Simulation summary

SevenNet-l3i5 (machine-learned potential) gives LiLa<sub>2</sub>RuO<sub>6</sub> (P2<sub>1</sub>/c) (remark: not the ground state) a volume of 12.7 Å³ per atom. When LiLa2RuO6 (P21/c) is measured, the volume is 12.20 Å³/atom (diffraction).
HSE06 predicts that Cu4Sn (I4/m) (+1.6% biaxial strain in the (001) plane) has a volume of 13.9 Å³ per atom.